Computed values

Calculations on a neutral lithium interstitial defect in cubic CdO2 (24-atom cell) with PBEsol (remark: doubtful: the moment doesn't fit the electron count, so bands are partly filled on this k-mesh) yield a calculated width of the largest electronic gap close to E_F of 1.137 eV and a calculated electronic gap between occupied and empty levels of 0.000 eV.

Calculations on a (001) slab of N3NbSr2 [No. 15] (12.5 Å film) with HSE06 yield an electron affinity (EA) of 1.78 eV.

With PBEsol, we obtain for the (0001) surface of U2N3 [P-3m1] (17.0 Å film) a calculated band gap of 0.00 eV.

With PBEsol, we obtain for a (100) slab of AuGe2LaPd [No. 129] (6.6 Å film) a WF of 4.14 eV.

Calculations on a (110) slab of Ag5Zr [No. 12] (11.0 Å film) with SCAN+rVV10 yield a WF of 4.28 eV.

With LDA, we obtain for a nanosheet of PS2Ti2 [No. 166] (1 layer) a WF of 5.82 eV.

With vdW-DF-cx, we obtain for a (10-10) slab of Pd6SiSn2 [No. 189] (6.0 Å film) (remark: doubtful: it includes the strain energy of another functional's geometry) a surface energy γ of 1.56 J/m2.

With PBEsol, we obtain for a neutral cobalt vacancy in CoGaZr4 [No. 124] (24-atom cell) a mean density of states in a window of roughly ±0.4 eV centred on E_F of 1.276 states/eV per atom.

With mBEEF, we obtain for the (001) surface of Pd4P [I41/a] (8.3 Å film) a WF of 4.54 eV.

With LDA, we obtain for a substitutional tin impurity at the aluminum site in AlGa3N4 [No. 42] (1 in 4) a calculated width of the largest electronic gap close to E_F of 1.924 eV and a calculated electronic gap between occupied and empty levels of 0.000 eV. Measurements on AlGa3N4 (alloy, P63mc) find a band gap of 3.95 eV (film, 106 nm, 300 K, spectroscopic ellipsometry).

With HSE06, we obtain for Cu substituting for Co in Co3Si [P63/mmc] (1 in 18) a mean density of states in a window of roughly ±0.4 eV centred on E_F of 0.435 states/eV per atom.

Calculations on Ge7SSbSe6Te [No. 1] (middle pair) with HSE06 (remark: doubtful: it includes the strain energy of another functional's geometry) yield a pair interaction energy E_int (negative values indicate attraction) of -0.388 eV.

With TASK, we obtain for I substituting for S in 1T-TaS2 [P-3m1] (5.56% I) a mean density of states in a window of roughly ±0.4 eV centred on E_F of 0.266 states/eV per atom.

With PBEsol, we obtain for a (111) slab of Br6K2V [No. 225] (5.9 Å film) a magnetization M of 0.11 Bohr magnetons per atom.

With r2SCAN, we obtain for a substitutional sulfur impurity at the nitrogen site in C3NTi4 [No. 221] (1 in 4) a lattice constant a of 4.355 Å, a mean dopant–neighbour distance over the 6 closest atoms of 2.327 Å and an atomic volume change ΔΩ/Ω_0 of 3.419 %.

With PBEsol, we obtain for Fe2Pd5Pt2 [No. 12] a lowest zone-center optical phonon frequency (negative if imaginary) of 80.08 cm⁻¹.

With HISS, we obtain for MoO11Ta2W [No. 160] a calculated band gap of 4.90 eV.

Calculations on a (100) slab of PbSn2Te3 [No. 71] (11.2 Å film) with PBEsol yield a surface energy γ of 0.36 J/m2.

With PBEsol, we obtain for a (010) slab of HfO4Zr [No. 7] (5.0 Å film) a calculated band gap of 3.41 eV.

Calculations on a neutral arsenic vacancy (site 1 of 2) in AsGa2P [No. 26] (32-atom cell) with HSE06 (remark: doubtful: a missing or small moment may come from starting with too little spin, or none) yield a calculated electronic gap between occupied and empty levels of 0.000 eV, a net μ_spin per cell of 0.000 μB and a largest local spin magnetic moment μ_spin of 0.000 μB.

Calculations on a nanosheet of Cl6Cu2Sn [No. 146] (2 layers) with TASK (remark: doubtful) yield an electron affinity (EA) of 4.33 eV.

With PBEsol, we obtain for CaPt4Si2 [No. 136] a mean density of states in a window of roughly ±0.4 eV centred on E_F of 0.414 states/eV per atom.

Calculations on a (100)-oriented slab of MoW (about 8 Å thick, with Ru for the outermost Mo) with rev-vdW-DF2 yield a calculated band gap of 0.00 eV.

With LDA, we obtain for a neutral xenon interstitial defect in CdCl6CsV [No. 149] (27-atom cell) (remark: doubtful) a calculated width of the largest electronic gap close to E_F of 1.447 eV.

With r2SCAN, we obtain for a (010) slab of SiY3 [No. 62] (4.5 Å film) a WF of 2.88 eV.

Calculations on a neutral oxygen vacancy (next to 2 Ge) in melilite CoGe2O7Sr2 (48-atom cell) with r2SCAN yield a net μ_spin per cell of 12 μB and a largest local spin magnetic moment μ_spin of 2.536 μB.

Calculations on a neutral copper interstitial defect in MoSeTe3Ti [No. 2] (24-atom cell) with LDA (remark: doubtful: the average over energy may be far from the value at the Fermi level itself, and can even change the other way) yield a mean density of states in a window of roughly ±0.4 eV centred on E_F of 0.564 states/eV per atom.

Calculations on a (11-20) slab of O6Pb3Sn [No. 148] (5.9 Å film) with PBEsol yield an E_vac − E_VBM of 5.01 eV.

With PBEsol, we obtain for Ga3NPSb [No. 8] an average volume per atom of 18.9 Å³ per atom.

Calculations on a (110) slab of HHfN [No. 216] (7.0 Å film) with GLLB-SC yield a calculated band gap of 3.57 eV.

With rev-vdW-DF2, we obtain for neutral antisite zirconium on the hafnium sublattice in HfNSnZr [No. 187] (32-atom cell, from the pure elements) (remark: doubtful: it includes the strain energy of another functional's geometry) a formation energy of -0.18 eV.

Calculations on a (001)-oriented slab of Na2O3Ti (about 8 Å thick) with HSEsol yield a calculated band gap of 4.86 eV.